PET-OMat-S (machine-learned potential) predicts that HfZrCN (space group P3m1) has a shear modulus (VRH average) of 144.0 GPa, a polycrystalline Young's modulus (Hill) of 357.2 GPa, an elastic stiffness constant C11 of 442.8 GPa, an elastic stiffness constant C12 of 132.3 GPa, an elastic stiffness constant C13 of 104.4 GPa and an elastic stiffness constant C33 of 492.8 GPa. PET-OMat-S (machine-learned potential) predicts that Sn2GeSi3N8 (space group Pm) (-3% biaxial strain in the (010) plane, other dimensions held) has an elastic strain energy of 24.96 meV/atom and a direction-averaged in-plane stress σ_ip (positive for tension) of -10.68 GPa. PBE+D3(BJ) gives PbHgSeTe (space group P6₃mc) (ε_biax = +0.8% in the (0001) plane) (remark: without LO-TO splitting) a maximum zone-center phonon frequency (no LO-TO splitting) of 156 cm-1. PET-OMat-S (machine-learned potential) gives HfNb2CN2 (space group P3m1) an atomic volume of 11.5 Å³/atom. SevenNet-0 (machine-learned potential) gives Na2YTe2F (space group Cmmm) an enthalpy of formation of -1.68 eV atom⁻¹. PET-MAD-S 1.6 (machine-learned potential) predicts that ordered Sn₀.₂₅Si₀.₂₅Ge₀.₅ (space group P4̄m2) (-1% strain applied along the [100] axis) has an elastic strain energy of 0.773 meV/atom and an applied uniaxial stress (σ > 0 for tension) of -0.974 GPa. DFT-LDA gives TaOS (space group Cmmm) a near-Fermi-level density of states (DOS, window half-width ≈ 0.2 eV) of 0.481 states/eV per atom. DFT (PBEsol) predicts that Sn₃CGe₂ (space group I4̄m2) (+1.5% strain applied along the [110] axis) has a near-Fermi-level density of states (DOS, window half-width ≈ 0.2 eV) of 0.167 states/eV per atom, an elastic strain energy of 1.099 meV/atom and an applied uniaxial stress (σ > 0 for tension) of 1.065 GPa. WC predicts that ordered Zr₀.₇₅Ti₀.₂₅N (space group Pm3̄m) has a near-Fermi-level density of states (DOS, window half-width ≈ 0.2 eV) of 0.387 states/eV per atom. rev-vdW-DF2 predicts that omega-titanium (remark: without LO-TO splitting) has a maximum zone-center phonon frequency (no LO-TO splitting) of 214 cm-1. MACE-MPA-0 (machine-learned potential) predicts that FeMoPBi (space group P3m1) has an atomic volume of 16.7 Å³/atom. DFT (PBE) predicts that Mg₂ZnO₃ (space group P6̄m2) (ε_biax = +0.5% in the (0001) plane) has a m_h* (harmonic average over directions) of 1.775 m0, an elastic strain energy of 0.332 meV/atom and a direction-averaged in-plane stress σ_ip (positive for tension) of 1.081 GPa. revPBE predicts that ordered Zr₀.₂₅Ti₀.₇₅O₂ (space group Cmmm) has a theoretical band gap of 2.09 eV. r²SCAN+rVV10 predicts that ordered W₀.₇₅Mo₀.₂₅Te₂ (space group Pm) (under 2 GPa pressure) has a near-Fermi-level density of states (DOS, window half-width ≈ 0.4 eV) of 0.272 states/eV per atom. TPSS predicts that ThOs₂Si₂ (space group I4/mmm) has a near-Fermi-level density of states (DOS, window half-width ≈ 0.2 eV) of 0.499 states/eV per atom. PET-OMAD-S (machine-learned potential) gives ordered Hf₀.₅Zr₀.₂₅Ti₀.₂₅N (space group P2/m) (remark: without LO-TO splitting) a maximum zone-center phonon frequency (no LO-TO splitting) of 595 cm-1. DFT (PBEsol) predicts that Sc₃TaO₇ (space group C222₁) (ε_biax = +0.8% in the (010) plane) has a longest Sc–X distance (X = first-shell neighbor) of 2.383 Å and a lattice strain Δd/d_0 of the (010) planes of -0.436 %. PBEsol+D3(BJ) gives ordered Hg₀.₅Zn₀.₅S (space group Cm) (ε_biax = -1.5% in the (010) plane) a theoretical band gap of 0.84 eV. DFT (PBE) gives Ba₆GeN₂Te (space group P6̄m2) (ε_biax = +1% in the (0001) plane) an elastic strain energy of 1.206 meV/atom and a direction-averaged in-plane stress σ_ip (positive for tension) of 0.591 GPa. Experimentally, unstrained Cd0.5Zn0.5Se (alloy, F-43m) has a band gap of 2.1 eV (experimental value quoted from Adachi's 2009 compilation). HSE06@PBE gives ordered Cd₀.₅Zn₀.₅Se (space group P6₃mc) (ε_biax = +1.5% in the (0001) plane) a theoretical band gap of 1.61 eV. revPBE gives Cd₂OSe (space group R3̄m) an atomic volume of 18.8 Å³/atom. DFT-LDA gives TiV2NbO8 (space group Pm) (-1.5% uniaxial strain along [001]) a net magnetization of 0.21 μ_B/atom. DFT (PBEsol) gives NbWIr₆ (space group P6̄m2) (+2% strain applied along the [0001] axis) a near-Fermi-level density of states (DOS, window half-width ≈ 0.2 eV) of 0.471 states/eV per atom, an elastic strain energy of 10.56 meV/atom and an applied uniaxial stress (σ > 0 for tension) of 11.84 GPa. MACE-MPA-0 (machine-learned potential) predicts that Hf₂VRh (space group Cmmm) has a configurational energy relative to the ordered P4/mmm structure containing 33% unlike pairs of 6.960 meV/atom.